Computed values

We ran r²SCAN on RbNbSe$_{3}$ (space group #38) (remark: doubtful: it includes the strain energy of another functional's geometry) and found that its formation enthalpy is -1.0 eV per atom. We ran GGA-PBEsol on KO3Cl (space group R3m) (on the lattice of KO3Br) and found that its average electronic part of the relative permittivity is 2.288, its directionally averaged long-wavelength refractive index is 1.513 and its signed birefringence (n$_{ε}$ − n$_{ω}$) is -0.120. Experiment gives unstrained KO3Cl (P21/m) a size of the birefringence of 0.115 (at 589 nm). Experiment gives unstrained KO3Cl (monoclinic, P21/m) a refractive index of 1.409 (at 589 nm, lower of two listed indices). We ran MACE-MPA-0 (machine-learned potential) on rutile (TiO$_{2}$) (+2% uniaxial deformation along [001], cell otherwise fixed) and found that its lowest zone-centre optic mode frequency (negative when imaginary) is -174.6 cm-1. We ran GGA-PBE on W$_{4}$N$_{3}$ (space group #139) and found that its D(E) averaged from about 0.2 eV below to about 0.2 eV above E$_{F}$ is 0.670 states/eV per atom. We ran GGA-PBEsol on ZrNb$_{3}$C$_{4}$ (space group #166) (remark: doubtful: it includes the strain energy of another functional's geometry) and found that its formation enthalpy is -0.7 eV per atom. We ran DFT-LDA on ordered Zr$_{0.25}$Ti$_{0.75}$O$_{2}$ (space group #8) ((100) in-plane biaxial strain of +0.8%) and found that its V/N is 12 Å^3/atom. We ran vdW-DF-cx on WReSe$_{4}$ (space group #11) (under 6 GPa pressure) and found that its D(E) averaged from about 0.4 eV below to about 0.4 eV above E$_{F}$ is 0.307 states/eV per atom. When TiVO$_{3}$ (space group #148) ((0001) in-plane biaxial strain of -2%) is calculated with SevenNet-0 (machine-learned potential) (remark: not the ground state), the energy relative to the unstrained structure is 5.677 meV atom⁻¹ and the average in-plane stress (σ$_{xx}$ + σ$_{yy}$)/2 (tensile > 0) is -4.206 GPa. When cubic Na3SbSe4 (space group I-43m) is calculated with GW (G₀W₀@PBE), the computed smallest valence-to-conduction band gap at the same k-point is 2.094 eV. When ZnTiIr$_{2}$ (space group #225) ((111) in-plane biaxial strain of -2.4%) is calculated with GGA-PBE (remark: without LO-TO splitting), the highest Γ-point phonon frequency is 262 cm-1. When TiSiO$_{4}$ (space group #216) is calculated with GW (G₀W₀@PBE), the computed band gap E$_{g}$ is 7.1 eV. When cubic SrHfO$_{3}$ (+0.8% uniaxial strain parallel to [110]) is calculated with GGA-PBE, the lowest zone-centre optic mode frequency (negative when imaginary) is -36.82 cm-1, the average electronic part of the relative permittivity is 4.363 and the directionally averaged long-wavelength refractive index is 2.089. We ran DFT-LDA on β-NiGa ((110) in-plane biaxial strain of -2%) and found that its D(E) averaged from about 0.2 eV below to about 0.2 eV above E$_{F}$ is 0.397 states/eV per atom, its average electron speed at the Fermi level is 7.664 10⁵ m/s, its energy relative to the unstrained structure is 9.696 meV atom⁻¹ and its average in-plane stress (σ$_{xx}$ + σ$_{yy}$)/2 (tensile > 0) is -6.976 GPa. We ran GW (G₀W₀@PBEsol) on Li$_{2}$O (space group #224) and found that its computed band gap E$_{g}$ is 4.5 eV. When Li2O (Fm-3m) is measured, the band gap is 8.0 eV (single crystal). When CsCl-type NiAl is calculated with GGA-PBEsol, the D(E) averaged from about 0.2 eV below to about 0.2 eV above E$_{F}$ is 0.410 states/eV per atom, the average electron speed at the Fermi level is 7.079 10⁵ m/s, the G$_{VRH}$ is 79.48 GPa, the Hill-averaged Young's modulus is 206.9 GPa, the elastic stiffness coefficient c$_{11}$ is 225.2 GPa and the elastic stiffness coefficient c$_{12}$ is 148.2 GPa. In experiments on NiAl (Pm-3m), the shear modulus is 76 GPa, the Young's modulus is 206 GPa (B2), the C11 is 212 GPa (B2, single crystal, 298 K) and the C12 is 143 GPa (B2, single crystal, 298 K). When CeScSi-type GdTiGe ((001) in-plane biaxial strain of -2%) is calculated with r²SCAN, the D(E) averaged from about 0.2 eV below to about 0.2 eV above E$_{F}$ is 0.352 states/eV per atom, the electron spin polarization in an energy window around E$_{F}$ is 24.55 % and the highest spin moment of any atom is 7.042 Bohr magnetons.